formula, space group, case, experiment, method, atomic volume [Å3/atom]
rhombohedral BaTiO3, -, "(10-10) biaxial strain, ε = +1%", unstrained BaTiO3 (R3m): volume = 12.83 Å³/atom (diffraction), DFT (r2SCAN), 13
Al1 Cu1 Mg1, Imma, at p = 10 GPa, -, hybrid DFT (HSE06), 14